{"formula": "VTa2NbSe8", "sg": "Pmmm", "xc": "DFT-LDA", "mean density of states in a window of roughly ±0.4 eV centred on EF [states/eV per atom]": 0.646, "spin polarisation near the Fermi level [%]": 9.30, "largest local magnetic moment (spin contribution) [μB]": 0.577}
{"formula": "CsHfF3", "sg": "Pm-3m", "xc": "DFT (PBE)", "average volume per atom [Å³/atom]": 18.1}
{"formula": "BN", "sg": "P-6m2", "measured": "BN (hexagonal (h-BN), P63/mmc): smallest direct gap = 6.4 eV (film, 300 K, photocurrent spectroscopy)", "xc": "GW (G0W0 from LDA)", "calculated direct band gap [eV]": 5.908}
{"formula": "ordered Ta0.5Nb0.5", "sg": "Pm-3m", "xc": "DFT (PBE)", "mean density of states in a window of roughly ±0.2 eV centred on EF [states/eV per atom]": 1.503, "mean Fermi velocity ⟨vF⟩ [10⁵ m/s]": 5.250}
{"formula": "ordered Sn0.5Si0.5O2", "sg": "Cmmm", "case": "+1.6% biaxial strain in the (100) plane", "xc": "DFT-LDA", "εs": 14.8}
{"formula": "MgCdZnSe3", "sg": "P3m1", "xc": "DFT (PBEsol)", "remark": "doubtful", "orientationally averaged electronic relative permittivity εr,∞": 6.675, "directionally averaged long-wavelength refractive index": 2.583}
{"formula": "Cs2HgBiF6", "sg": "Fm-3m", "case": "at 3 GPa", "xc": "DFT (PBEsol)", "unit-cell parameter a [Å]": 9.354, "theoretical density [g cm⁻³]": 6.406, "mean distance to the closest neighbouring atom [Å]": 2.463, "min. Cs–1NN distance [Å]": 3.309, "maximum distance from Cs to its first-shell neighbors [Å]": 3.309, "dilatation ΔV/V [%]": -6.559}
{"formula": "La2RuAlO6", "sg": "P4/mmm", "xc": "DFT (PBE)", "theoretical density [g cm⁻³]": 7.034, "mean distance to the closest neighbouring atom [Å]": 2.079, "unit-cell parameter a [Å]": 3.900, "c-axis length [Å]": 7.789, "average distance from the Ru site to its 6 nearest neighbors [Å]": 1.979}